Simulation summary

## TiOBr (titanium(III) oxybromide) (#59)
vdW-DF2 results
lattice parameter a: 3.608 angstrom
unit cell dimension b: 3.831 angstrom
lattice constant c: 8.783 angstrom
measured: a = 3.485 Å (short in-plane axis, on the paper's own axes)

## monoclinic hafnium(IV) oxide (#14)
HSE06+D3 results
lattice parameter a: 5.081 angstrom
unit cell dimension b: 5.168 angstrom
lattice constant c: 5.235 angstrom
angle between the a and c axes: 99.32 °
measured: a = 5.116, b = 5.172, c = 5.295 Å (on the paper's own axes)

## Na1 O10 Te4 Y1 (#133)
r²SCAN+D3 results
lattice parameter a: 8.923 angstrom
lattice constant c: 13.367 angstrom
measured: a = 8.934, c = 13.485 Å (298 K, diffraction)

## orthorhombic Ruddlesden–Popper La-4310 (#64)
optB88-vdW results
lattice parameter a: 5.412 angstrom
unit cell dimension b: 27.827 angstrom
lattice constant c: 5.504 angstrom
measured: a = 5.413, b = 27.96, c = 5.462 Å (diffraction, on the paper's own axes)

## 1T-TiTe2 (P-3m1)
revPBE results
remark: it relaxed far from the starting structure
lattice parameter a: 3.796 angstrom
lattice constant c: 10.017 angstrom
measured: a = 3.763 Å (CdI2 type)

## RbAg2SbS4 (P3221)
DFT-PBE results
lattice parameter a: 6.735 angstrom
lattice constant c: 16.940 angstrom
measured: a = 6.63, c = 16.7 Å (crystal structure determination)

## layered LiCoO2 (R-3m)
r²SCAN+rVV10 results
lattice parameter a: 2.802 angstrom
lattice constant c: 13.874 angstrom
measured: a = 2.816, c = 14.053 Å (layered rhombohedral, hexagonal setting, powder XRD)

## LaNi (Cmcm)
PBE0 results
lattice parameter a: 3.796 angstrom
unit cell dimension b: 11.016 angstrom
lattice constant c: 4.391 angstrom
measured: a = 3.907, b = 10.81, c = 4.396 Å (on the paper's own axes)

## Er (P63/mmc)
DFT-PBEsol results
lattice parameter a: 3.517 angstrom
lattice constant c: 5.452 angstrom
measured: a = 3.559, c = 5.585 Å (hcp, 297 K)

## Ni1 Sc1 (#221)
DFT-PBE results
lattice parameter a: 3.169 angstrom
measured: a = 3.171 Å (CsCl type)

## lorandite (TlAsS₂)
LAK results
lattice parameter a: 6.379 angstrom
unit cell dimension b: 11.731 angstrom
lattice constant c: 12.976 angstrom
angle between the a and c axes: 104.91 °

## Ce1 Ru4 Sb12 (#204)
r²SCANh results
lattice parameter a: 9.297 angstrom
measured: a = 9.266 Å (filled skutterudite)